* Sc2Ti2V3W5B8C4 (space group Amm2): DFT (PBEsol) volume 10.3 A^3/atom
* film of cubic CaO(100) on trigonal Te(10$\bar{1}$0): r²SCAN+rVV10 work of separation per unit area 0.356 J/m², d$_{min}$ (film–substrate) 2.97 Å, interface dipole potential -0.751 eV
* Fm-3m BaF2(111) on P-3m1 Ge2Sb2Te5(0001), fit 2: r²SCAN+rVV10 work of separation per unit area 0.225 J/m², d$_{min}$ (film–substrate) 3.13 Å, interface dipole potential -0.143 eV
* film of tetragonal ZrSiS(001) on hexagonal Hf(10$\bar{1}$0): r²SCAN+rVV10 work of separation per unit area 2.40 J/m², d$_{min}$ (film–substrate) 2.47 Å, Φ(ZrSiS) − Φ(Hf) 0.915 eV
* Ag(111)/MgCO$_{3}$(10$\bar{1}$4) (calcite structure) interface: r²SCAN+rVV10 (remark: this method failed a lab check: a work of adhesion's change between two substrates) interface separation energy 0.430 J/m², work of adhesion (capped at twice the metal surface energy) 0.431 J/m², θ$_{c}$ 131 deg
* GaSr$_{2}$SbO$_{6}$ (space group I4/m): G0W0@r²SCAN one-shot GW band gap 3.84 eV; vs measured: band gap = 3.52 eV (powder, 295 K, diffuse reflectance)
* Ga$_{2}$Ir$_{3}$Lu (space group P6/mmm): DFT (PBEsol) E$_{form}$ -0.55 eV per atom
* Os(0001)/WC-ended W$_{2}$C(110) (ζ-Fe2N structure) interface: r²SCAN+rVV10 interface separation energy 5.00 J/m², work of adhesion (capped at twice the metal surface energy) 5.00 J/m², θ$_{c}$ 68.1 deg, vertical distance across the interface 1.31 Å
* P2/c InTaO4(110) on F-43m InP(110): r²SCAN+rVV10 work of separation per unit area 0.668 J/m², d$_{min}$ (film–substrate) 2.16 Å, interface dipole potential 0.199 eV
* film of cubic SrF$_{2}$(111) on cubic GaAs(111)B, fit 2: r²SCAN+rVV10 work of separation per unit area 0.420 J/m², d$_{min}$ (film–substrate) 1.93 Å, interface dipole potential -0.689 eV
* R-3m CdCl2(0001) on Pc Ag2ZnSiS4(010): r²SCAN+rVV10 with HSE06 band edges valence-band edge of CdCl$_{2}$ above that of Ag$_{2}$ZnSiS$_{4}$ -2.28 eV, conduction-band edge of CdCl$_{2}$ above that of Ag$_{2}$ZnSiS$_{4}$ -0.396 eV
* film of cubic ZrMo$_{2}$(110) on cubic HgF$_{2}$(110): r²SCAN+rVV10 (remark: this method failed a lab check: work of separation) work of separation per unit area 5.06 J/m²
* film of cubic Cu(111) on rhombohedral ScBO$_{3}$(10$\bar{1}$4): r²SCAN+rVV10 (remark: this method failed a lab check: work of separation) work of separation per unit area 0.796 J/m²
* Ni(111)/CaO(001) (rock salt structure) interface: r²SCAN+rVV10 with HSE06 band edges barrier height Φ$_{Bn}$ 2.82 eV
* film of trigonal MgCl$_{2}$(0001) on cubic GaP(110): r²SCAN+rVV10 work of separation per unit area 0.160 J/m², d$_{min}$ (film–substrate) 3.43 Å, interface dipole potential -0.0723 eV
* a-Al$_{2}$O$_{3}$ covered by Pt$_{3}$Os: r²SCAN with HSE06 band edges (remark: a learned potential made the glass; doubtful) barrier height Φ$_{Bp}$ 3.19 eV